Q: What does GW (G0W0@PBE) give for ordered W0.5Mo0.5Se2 [P-6m2] (under biaxial strain of +2.4% in the (0001) plane, other dimensions fixed) (remark: doubtful)?
A: The calculated band gap is 1.63 eV.
When W0.5Mo0.5Se2 (monolayer, P63/mmc) is measured, the optical gap is 1.65 eV (monolayer, 12 K, photoluminescence).

Q: What does DFT-PBE give for Sr2MgB2O6 [C2/m] (+0.75% biaxial strain in the (010) plane)?
A: The calculated band gap is 4.51 eV.
Experimentally, unstrained Sr2MgB2O6 (C2/m) has an optical gap of 7.21 eV (single crystal, UV cut-off edge in transmission).

Task: estimate the HSE06@PBE result for potassium nitrate phase IV [Pnma].
Answer: calculated band gap 4.98 eV

Q: What does vdW-DF-C09 give for Hf3N2 [R3m]?
A: The calculated band gap is 0.00 eV.